We ran HSE06 on tetragonal perovskite bismuth cobaltate and found that its computed energy band gap is 2.94 eV. Experimentally, it has a band gap of 1.7 eV (tetragonal perovskite, powder, soft X-ray emission and absorption). We ran r²SCAN+rVV10 on KBi2 (space group Fd-3m) and found that its computed energy band gap is 0.00 eV. When KBi2 (Fd-3m) is measured, the band gap is 0 eV (a metal, no gap).